Computed values

Within LDA, substitutional Sn on the Si site (Sn_{Si}) in 3C-SiC in F-43m, No. 216 (1 in 27) is found to have a unit-cell parameter a of 4.365 Å, a mean dopant–neighbour distance over the 4 closest atoms of 2.070 Å and a relative change in volume per atom of 1.717 %.
Measurements on Hg2GeSe4 (I-4) find a volume of 25.87 Å³/atom (150 K, diffraction). Hg2GeSe4 in C2, No. 5 was studied in PET-OMAD-S (machine-learned potential), where its atomic volume equals 26.0 Å3/atom.
Within LAK, a neutral K vacancy defect (Vac_{K}) in K2HCl in R-3m, No. 166 (28-atom cell) is found to have a total magnetization of the cell of 1 μ_B and a largest atomic spin magnetic moment of 0.089 μ_B.
In the lab, AlAs (zincblende, F-43m) shows an electron affinity of 3.51 eV (298 K). The (110) surface of zinc-blende AlAs in F-43m (6.0 Å film) was studied in HSE06, where its electron affinity χ equals 4.95 eV.